Computed values

r²SCAN+rVV10 gives S7 Sn3 Te1 Zr1 [P3m1, #156] (+1.6% strain along the [11̄00] axis, no transverse cell relaxation) an average DOS within approximately ±0.4 eV of the Fermi level of 0.153 states/eV per atom, a strain energy Es of 2.062 meV/atom and a stress along the uniaxial loading direction (positive for tension) of 1.824 GPa.
HSE06+D3 gives KSbI4 [C2/m] (+1.5% biaxial strain in the (100) plane, other dimensions held) a nearest-neighbor distance averaged over all atoms of 3.106 angstrom, a shortest bond length from I to its first coordination sphere of 2.999 angstrom and a maximum first-shell bond length around iodine of 3.071 angstrom.
r²SCAN+D3(BJ) predicts that C10H8P3O6V [C2] has a theoretical density of 1.882 g/cm^3, a nearest-neighbor distance averaged over all atoms of 1.246 angstrom, a lattice parameter a of 10.24 angstrom, a cell length b of 11.47 angstrom, a cell parameter along the c axis of 6.859 angstrom and a β (conventional cell) of 126.3 °.
vdW-DF-cx gives Hg1 Pb2 Sn3 Te6 [C2/m, #12] (remark: doubtful: it includes the strain energy of another functional's geometry) a ΔHf of -0.31 eV/atom.
PET-OMat-S (machine-learned potential) gives PuPd [Pnma] an atomic volume of 23.0 Å³/atom. When it is measured, the volume is 22.66 Å³/atom (diffraction).
r2SCAN meta-GGA gives Pd [Fm-3m] (remark: doubtful: the differences between the cells may be largely numerical noise or rounding) a bulk elastic modulus of 186 GPa. Measurements on Pd (Fm-3m) find a bulk modulus of 187 GPa (fcc).
HSE06+D3(BJ) predicts that C₁₆H₈N₂ [P1̄, #2] (pressurized to 1 GPa) has an atomic volume of 9.5 Å³/atom. Measurements on C16H8N2 (P-1) at ambient pressure find a volume of 10.38 Å³/atom (103 K, diffraction).
r2SCAN meta-GGA gives Ge1 Si2 W2 Zr1 [Amm2, #38] a ΔHf of 0.10 eV/atom.
RPA@r²SCAN gives Ga2 In3 N5 [C2/m, #12] a ΔHf of 0.07 eV/atom.
PET-OMat-S+D3(BJ) (machine-learned potential) predicts that Al2PAs [R-3m] has a G_VRH of 38.26 GPa, a Hill Young's modulus EH of 97.33 GPa, an elastic stiffness coefficient c11 of 129.2 GPa, an elastic stiffness coefficient c12 of 47.80 GPa, an elastic stiffness coefficient c13 of 34.22 GPa and an elastic stiffness coefficient c33 of 150.0 GPa.
r2SCAN meta-GGA gives La7 O12 Y1 [Pm, #6] a median optical excitation energy of 8.679 eV.
DFT-LDA predicts that K2NiF4-type Ca2GeO4 [I4/mmm] (+1.5% biaxial strain in the (100) plane, other dimensions held) has an average electron effective mass of 0.41 m_0.
r2SCAN meta-GGA gives As1 In3 Sb2 [I4/mmm, #139] (-0.8% strain applied along the [110] axis) a calculated E_gap of 0.00 eV.
rVV10 predicts that Se6 Te4 Ti5 [P3̄m1, #164] has an atomic volume of 24.8 Å³/atom.
HSE06 hybrid DFT gives Au2 Cu1 Sn1 [R3m, #160] a calculated E_gap of 0.00 eV.
GGA-PBEsol gives Cu1 Ni4 Pt3 [Pmm2, #25] a theoretical density of 14.74 g/cm^3, a nearest-neighbor distance averaged over all atoms of 2.506 angstrom, a lattice parameter a of 2.648 angstrom, a cell length b of 3.584 angstrom, a cell parameter along the c axis of 10.48 angstrom and an average of the 12 shortest interatomic distances from the Cu site of 2.617 angstrom.